We ran DFT-PBEsol on cubic SrF2 (space group Fm-3m) and found that its cell volume per atom is 16 Å³ per atom. Measurements on SrF2 (Fm-3m) find a volume of 16.26 Å³/atom (diffraction).